Computed values

- triclinic Bi7ScTi6O24 in #1: DFT (r2SCAN) volume 13 Å³/atom
- V4Pt5Zn in P4/mmm: DFT (r2SCAN) volume 14 Å³/atom
- trigonal KCdPaCl6 in #163: r2SCAN+rVV10 volume 31 Å³/atom
- tetragonal Ag2MnCl4 in #121: r2SCAN+U+rVV10 volume 26 Å³/atom
- monoclinic Na3CrH7 in #8: DFT (r2SCAN) volume 10 Å³/atom
- monoclinic Ni8GaSi2 in #12: DFT (r2SCAN) volume 11 Å³/atom
- CaMgBiI in R-3m: r2SCAN+rVV10 volume 34 Å³/atom
- triclinic Na2LaHgF8 in #2: DFT (r2SCAN) volume 14 Å³/atom
- LaIr2PdAl4 in R-3m: DFT (r2SCAN) volume 18 Å³/atom
- monoclinic Co3O2F4 in #14: r2SCAN+U volume 11 Å³/atom
- rhombohedral GaI2 in #161: r2SCAN+rVV10 volume 39 Å³/atom [experiment: volume 39.97 Å³/atom (diffraction)]
- orthorhombic Sr4CoFeO8 in #65: r2SCAN+U volume 13 Å³/atom
- rhombohedral NaSr3RhO6 in #167: DFT (r2SCAN) volume 14 Å³/atom
- ZnCoO3 in C2/c: r2SCAN+U volume 10 Å³/atom
- monoclinic BaMn2Ru4O11 in #15: r2SCAN+U volume 12 Å³/atom
- triclinic C4H10N8O6 in #2: r2SCAN+rVV10 volume 9 Å³/atom [experiment: volume 9.00 Å³/atom (150 K, diffraction)]